How well do first-principles methods describe α-KrF2?

Lattice constant c. Experiment gives 6.489 Å (single crystal, 148 K, single-crystal X-ray diffraction). Calculations give 6.494 Å with r2SCAN+D3(BJ) and 6.584 Å with HSE06+D3.

Lattice constant a. In the lab it is 4.179 Å (single crystal, 148 K, single-crystal X-ray diffraction). Calculations give 4.27 Å with HSE06+D3.